Computed values

formula, space group, case, theory, remark, result, experimental value
C4H16Cl6N2Pt, Immm, at 4 GPa, PET-MAD-S 1.6+D3(BJ) (machine-learned potential), -, mean atomic volume 10.5 A^3/atom, -
Mg3Y2CuAu, P1, -, DFT (PBEsol), -, volumetric mass density 5.360 g/cc; mean nearest-neighbor separation 2.832 Å; length of lattice vector a 5.647 Å; unit-cell parameter b 8.269 Å; c-axis lattice parameter 10.98 Å, -
YPo, P63/mmc, -, r2SCAN+SOC, doubtful, Fermi-surface average of v_F 3.927 10⁵ m/s, -
Sn2PbBaO6, Amm2, -, AM05, -, conduction-band effective mass 0.37 m_e, -
Co2B, Pnma, -, OFR2, doubtful: it includes the strain energy of another functional's geometry, energy difference ΔE with respect to the I4/mcm phase 48.13 meV/atom, -
Au3FeTi4, P4/mmm, +1.5% biaxial strain in the (110) plane, DFT (r2SCAN), -, density of states within about 0.2 eV of the Fermi energy 1.052 states/eV per atom; E_strain 3.626 meV/atom; average in-plane stress (σ_xx + σ_yy)/2 (tensile > 0) 2.615 GPa, -
Al3Co2, P-3m1, -2% biaxial strain in the (11-20) plane, DFT (PBEsol), -, mean atomic volume 13.0 A^3/atom, -
ZnPb2S3, I4/mmm, -, MACE-MPA-0 (machine-learned potential), without LO-TO splitting, highest phonon wavenumber at q = 0 (without LO–TO splitting) 330 1/cm, -
Pb2Cd4Se3Te3, Cm, -, r2SCAN-L, doubtful: it includes the strain energy of another functional's geometry, formation energy from the elements -0.49 eV/atom, -
ordered GaSb0.25As0.75, P63mc, -, DFT (r2SCAN), -, mean atomic volume 24.2 A^3/atom, -
Cd5Hg3S8, P3m1, P3m1 order with 38% unlike pairs, PET-OMat-S (machine-learned potential), -, "E_rel (reference: P3m1 ordering, 25% unlike pairs) 0.381 meV/atom", -
GaIr2Mn, Fm-3m, -, DFT (r2SCAN), -, Debye temperature (elastic) 360.3 K, -
Cd2LuYP2O2, P2/m, -, BEEF-vdW, -, strong-absorption onset (α = 10 μm⁻¹) 2.611 eV; 589 nm reflectivity 31.43 %; refractive index at 589 nm 3.550; extinction coefficient at 589 nm 0.079; refractive index at 193 nm 1.297; extinction coefficient at 193 nm 1.956, -
LiCu3ZrTe4, P-43m, +3.6% shear strain between [001] and [110], DFT (r2SCAN), -, median of the energy distribution of optical transitions 4.165 eV; E_strain 1.785 meV/atom; shearing stress (τ) 0.629 GPa, -
C2Cl4N3P, Cmcm, at 4 GPa, r2SCAN+D3(BJ), -, length of lattice vector a 6.455 Å; unit-cell parameter b 12.40 Å; c-axis lattice parameter 8.141 Å; volumetric mass density 2.435 g/cc; mean nearest-neighbor separation 1.551 Å; minimum first-shell coordination distance d_min of Cl 1.731 Å, -
CaCuO2, Cmmm, at 4 GPa, DFT (r2SCAN), -, mean atomic volume 11.3 A^3/atom, -
C4H2N4S4, C2/c, -, rVV10, -, mean atomic volume 14.1 A^3/atom, "volume = 15.05 Å³/atom (291 K, diffraction)"
D03 SnCu3, -, at 8 GPa, DFT (r2SCAN), -, mean atomic volume 13.3 A^3/atom, "SnCu3 (Cmcm) at ambient pressure: volume = 14.29 Å³/atom (293 K, diffraction)"
NiSr3O4, Pm-3m, -, r2SCAN+rVV10, not the ground state, direction-averaged hole mass m_h (harmonic mean) 0.955 m_e; maximum local spin moment 1.658 μ_B, -
AgAu5Pd6, P2/m, -, DFT (PBEsol), -, lowest q = 0 optical phonon frequency ν_opt (minus sign if imaginary) 66.96 1/cm, -
PtLaSbO6, P312, -, hybrid DFT (HSE06), -, mean atomic volume 13.8 A^3/atom, -
Na3Ba3As2Bi, P-62m, at 3 GPa, DD-r2SCANH, -, calculated band gap E_g 1.55 eV, -
RhRbS2, R3m, -, DFT (r2SCAN), -, volumetric mass density 4.947 g/cc; mean nearest-neighbor separation 2.615 Å; length of lattice vector a 3.691 Å; c-axis lattice parameter 21.54 Å; average nearest-neighbor distance at the 16-coordinate Rb site 3.602 Å, -
GaCo3Mn2S8, R-3m, -, HISS, not the ground state, maximum local spin moment 4.426 μ_B, -
W5VTa4, P4/mmm, -, PET-OMat-S (machine-learned potential), -, incompressibility 238 GPa, -
ZnCaC2O6, R-3, -, DFT (r2SCAN), -, volumetric mass density 3.498 g/cc; mean nearest-neighbor separation 1.475 Å; length of lattice vector a 4.812 Å; c-axis lattice parameter 16.01 Å; average nearest-neighbor distance at the 6-coordinate Zn site 2.100 Å, "density = 3.45 g/cm³ (minrecordite, dolomite type, specific gravity), a = 4.818, c = 16.029 Å (minrecordite)"
L12 Pt3In, Pm-3m, +1.6% uniaxial strain along [110], OFR2, -, "density of states within about 0.2 eV of the Fermi energy 0.744 states/eV per atom; Fermi-surface average of v_F 4.009 10⁵ m/s; E_strain 2.318 meV/atom; σ (uniaxial, tension positive) 2.793 GPa", -
Na2SnH5F, I4mm, -, SevenNet-0 (machine-learned potential), doubtful: it relaxed to a cell whose proportions differ from the given one's by over 8%, mean atomic volume 13.6 A^3/atom, -
ordered TiI1.5Br1.5, Amm2, -, r2SCAN+D3(BJ), -, calculated band gap E_g 0.39 eV, -
In5RuU, P4/mmm, -, DFT (PBEsol), not the ground state, mean atomic volume 22.2 A^3/atom, -
AlPd7, I4/mmm, "+1.6% biaxial strain in the (001) plane, other dimensions held", DFT (r2SCAN), -, density of states within about 0.2 eV of the Fermi energy 1.094 states/eV per atom; average in-plane stress (σ_xx + σ_yy)/2 (tensile > 0) 5.592 GPa, -
Cr2CuS4, I41/amd, -1% biaxial strain in the (001) plane, DFT (PBEsol), -, density of states within about 0.4 eV of the Fermi energy 0.430 states/eV per atom; degree of spin polarisation around E_F 79.62 %; maximum local spin moment 2.614 μ_B; E_strain 1.768 meV/atom; average in-plane stress (σ_xx + σ_yy)/2 (tensile > 0) -1.630 GPa, -